r²SCAN+D3(BJ) gives rhombohedral Ti3PtS8 (R-3m) (+1.5% biaxial strain in the (0001) plane) a theoretical smallest direct gap of 0.442 eV.
GFN1-xTB (tight binding) predicts that orthorhombic CSi5 (C222) (+4.5% biaxial strain in the (010) plane) (remark: doubtful: the gap is so narrow that the bands may be crossed or inverted) has a theoretical smallest direct gap of 0.045 eV.
DFT (LDA) predicts that triclinic ZnSnGePAs (P1) (+1% biaxial strain in the (001) plane) (remark: doubtful: the gap is so narrow that the bands may be crossed or inverted) has a theoretical smallest direct gap of 0.169 eV.
hybrid DFT (HSE06) predicts that hexagonal ScBiIn2O6 (P-6m2) (on the lattice of YBiIn2O6) has a theoretical smallest direct gap of 3.280 eV.
TASK predicts that monoclinic Ca3WO6 (P21/c) has a theoretical smallest direct gap of 4.379 eV.
DFT (r2SCAN) predicts that Ga7P6Sb (R3m) has a theoretical smallest direct gap of 0.216 eV.
DD-RSH-CAM predicts that CTe2 (Pnma) has a theoretical smallest direct gap of 2.263 eV.
hybrid DFT (HSE06) predicts that tetragonal PbGeP2 (I-42d) has a theoretical smallest direct gap of 0.518 eV.
HSE12s gives monoclinic Sr2SnO2S2 (C2/m) a theoretical smallest direct gap of 3.717 eV.
hybrid DFT (HSE06) gives KScSiSe2S2 (P21) a theoretical smallest direct gap of 3.024 eV and an orientationally averaged effective hole mass (harmonic average) of 1.250 m0.
Experimentally, unstrained CdS (P63mc) has a band gap of 2.42 eV. hybrid DFT (HSE06) predicts that rhombohedral CdS (R3m) (-3% uniaxial strain along [1-100]) has a theoretical smallest direct gap of 2.126 eV, an energy relative to the unstrained structure of 3.999 meV/atom and a uniaxial stress (tension positive) of -1.503 GPa.
hybrid DFT (HSE06) predicts that CsVCl6 (R-3m) has a theoretical smallest direct gap of 2.026 eV.
r²SCAN+D4 gives C6H16ClN (P31c) (at 1 GPa) a theoretical smallest direct gap of 6.774 eV.
HSE06+D3(BJ) gives C10H10F2CdN6O2 (P-1) a theoretical smallest direct gap of 4.309 eV.
SOGGA11-X gives orthorhombic BiNS2Cl6 (Immm) a theoretical smallest direct gap of 3.353 eV.
When As2Se3 (phase not stated) at ambient pressure is measured, the smallest direct gap is 2.0 eV (single crystal, 300 K, optical absorption). HSE06+D3 predicts that monoclinic As2Se3 (C2/m) (at 4.5 GPa) has a theoretical smallest direct gap of 0.979 eV and an orientationally averaged effective hole mass (harmonic average) of 0.234 m0.
In the lab, Ag2ZnSiS4 (Pc) shows an optical gap of 3.28 eV (at an unstated temperature, by diffuse reflectance spectroscopy). DFT (r2SCAN) gives monoclinic Ag2ZnSiS4 (Pc) a theoretical smallest direct gap of 2.358 eV.
SCAN predicts that tetragonal BaBi2Ta2O9 (I4/mmm) has a theoretical smallest direct gap of 2.799 eV.
PBE0 predicts that orthorhombic Ba3SiSe (Imma) has a theoretical smallest direct gap of 1.273 eV.
evGW0@r²SCAN predicts that monoclinic Pb6S2SeTe3 (C2/m) has a theoretical smallest direct gap of 1.010 eV.
In the lab, unstrained TiO2 (anatase, I41/amd) shows a smallest direct gap of 3.5 eV. SCAN0 gives ramsdellite TiO2 (Pnma) (+1.2% uniaxial strain along [001]) a theoretical smallest direct gap of 5.328 eV.
hybrid DFT (HSE06) gives rhombohedral HfTiFe3Sb2 (R3m) (on the lattice of HfTiFe3As2) a theoretical smallest direct gap of 1.982 eV and a median photon energy of the optical transitions of 4.252 eV.
LC-ωPBE gives triclinic C3H7NO2 (P-1) a theoretical smallest direct gap of 13.07 eV.
r²SCAN0 predicts that monoclinic Cu2HgHfS3Se (Cm) has a theoretical smallest direct gap of 2.540 eV.